Computed values

At the HSE level, Na substituting for Sn in LiNbO3-type ZnSnO3 (R3c) (12.5% Na) (remark: doubtful: the cell isn't fully relaxed) shows a calculated widest gap near the Fermi level of 1.484 eV, a calculated gap between filled and empty levels of 1.484 eV, a net spin moment of the cell of 3 μB and a largest spin moment on one atom of 0.787 μB. Experimentally, undoped ZnSnO3 (R3c) has a band gap of 3.4 eV.
According to AM05, Bi2LuO4I (P4/mmm) has a calculated widest gap near the Fermi level of 1.231 eV and a calculated gap between filled and empty levels of 1.231 eV.
At the HSE06+D3(BJ) level, the Hf(Ga) defect (site 1 of 2) in GaSe (P-6m2) (1 in 16) (remark: doubtful: a hybrid seldom loses a moment, so this one has probably kept a false state from its start) shows a calculated widest gap near the Fermi level of 1.482 eV, a calculated gap between filled and empty levels of 0.000 eV, a net spin moment of the cell of 0.000 μB and a largest spin moment on one atom of 0.000 μB. As measured, undoped GaSe (layered hexagonal, P-6m2) has a band gap of 2.12 eV (77 K).
At the M05 level, Sc substituting for Sr in SrO2 (Cmcm) (1 in 16) (remark: doubtful) shows a calculated widest gap near the Fermi level of 3.622 eV.
At the GW (G0W0 from r2SCAN) level, Sr4Zr4O11 (P1) shows a calculated widest gap near the Fermi level of 2.433 eV and a calculated gap between filled and empty levels of 1.871 eV.
At the SCAN0 level, the Bi(Se) defect in Cd2MgSSe2 (Cmc21) (1 in 12) (remark: doubtful) shows a calculated widest gap near the Fermi level of 1.527 eV and a calculated gap between filled and empty levels of 1.527 eV.
According to LC-ωPBE, the neutral Cu(S) defect in Cu3CsS2 (P-3m1) (36-atom cell) has a calculated widest gap near the Fermi level of 5.512 eV, a calculated gap between filled and empty levels of 5.512 eV, a net spin moment of the cell of 1 μB and a largest spin moment on one atom of 0.164 μB.
According to HSE, the Hg(Al) defect in orthorhombic AlYO3 (1 in 8) has a calculated widest gap near the Fermi level of 4.349 eV, a calculated gap between filled and empty levels of 1.420 eV, a net spin moment of the cell of 1 μB and a largest spin moment on one atom of 0.285 μB.
At the HSE level, a neutral P-on-Ga antisite (next to 2 As and 2 P) in Ga3Al4P2As5 (I-4m2) (28-atom cell) shows a calculated widest gap near the Fermi level of 0.640 eV and a calculated gap between filled and empty levels of 0.000 eV.
At the HISS level, Ga substituting for In (site 3 of 5) in In8PAs7 (Amm2) (1 in 16) shows a calculated widest gap near the Fermi level of 0.960 eV and a calculated gap between filled and empty levels of 0.960 eV.
According to HSE06+D3(BJ), a substitutional vanadium impurity at the Hf site (site 4 of 4) in ordered HfS1.5Se0.5 (P3m1) (1 in 12) (remark: doubtful: the moment doesn't fit the electron count, so bands are partly filled on this k-mesh) has a calculated widest gap near the Fermi level of 1.059 eV, a calculated gap between filled and empty levels of 0.000 eV, a net spin moment of the cell of 2 μB and a largest spin moment on one atom of 1.833 μB.
According to HSE, a neutral F interstitial in NaGaGeO4 (I-4) (35-atom cell) has a calculated widest gap near the Fermi level of 3.014 eV, a calculated gap between filled and empty levels of 3.014 eV, a net spin moment of the cell of 1 μB and a largest spin moment on one atom of 0.681 μB.
According to HSE, a neutral N vacancy (site 1 of 3) in Ga2AlN3 (Cc) (36-atom cell) has a calculated widest gap near the Fermi level of 3.051 eV and a calculated gap between filled and empty levels of 0.000 eV. Measurements on Ga2AlN3 (alloy, P63mc) find a band gap of 4.09 eV (film, photoluminescence peak).
At the SCAN+rVV10 level, the neutral F(i) defect in RhNaRb2Br6 (P-3m1) (30-atom cell) shows a calculated widest gap near the Fermi level of 1.801 eV and a calculated gap between filled and empty levels of 0.000 eV.
According to r²SCAN, Si substituting for As (site 1 of 3) in B6PAs3Sb2 (P3m1) (1 in 12) has a calculated widest gap near the Fermi level of 0.657 eV and a calculated gap between filled and empty levels of 0.000 eV.
At the HSE level, MoLi4O5 (P-1) shows a calculated widest gap near the Fermi level of 4.343 eV and a calculated gap between filled and empty levels of 4.343 eV.
According to RS-DDH, the neutral v(O) defect (site 2 of 4) in ScNaAs2O7 (C2) (33-atom cell) has a calculated widest gap near the Fermi level of 6.252 eV and a calculated gap between filled and empty levels of 6.252 eV.
According to HSE, the neutral v(N) defect (next to 1 In, 4 Sc and 1 Y) in ordered YSc2.5In0.5N4 (P4/mmm) (32-atom cell) has a calculated widest gap near the Fermi level of 0.553 eV and a calculated gap between filled and empty levels of 0.000 eV.
At the HSE level, Ga substituting for Zn (site 5 of 5) in CdZn5Se4Te2 (Cm) (1 in 15) shows a calculated widest gap near the Fermi level of 1.271 eV and a calculated gap between filled and empty levels of 0.000 eV.
According to r²SCAN, Sn substituting for Si in Ba2SiSe4 (P21/m) (1 in 4) has a calculated widest gap near the Fermi level of 2.345 eV and a calculated gap between filled and empty levels of 2.345 eV.
At the HSE level, the neutral v(O) defect in ordered Mg0.5Zn0.5O (I-42d) (under +0.75% of biaxial strain in the (001) plane, 32-atom cell) shows a calculated widest gap near the Fermi level of 2.601 eV and a calculated gap between filled and empty levels of 2.601 eV. Measurements on Mg0.5Zn0.5O (alloy, P63mc) find a band gap of 4.5 eV (film).
According to vdW-DF2, the S(O) defect (site 3 of 3) in Ti2FeKO6 (C2/c) (1 in 24) (remark: not the ground state) has a calculated widest gap near the Fermi level of 0.724 eV and a calculated gap between filled and empty levels of 0.724 eV.
At the HSE level, a neutral Zn vacancy in Cd3ZnSSe3 (Pm) (32-atom cell) (remark: doubtful: the run may have ended in a false, metastable or unconverged electronic or spin state) shows a calculated widest gap near the Fermi level of 1.844 eV and a calculated gap between filled and empty levels of 0.000 eV.
According to DD-RSH-CAM, P substituting for As (next to 2 Al and 2 B) in Al2BAs3 (Imm2) (1 in 27) has a calculated widest gap near the Fermi level of 1.404 eV and a calculated gap between filled and empty levels of 1.404 eV.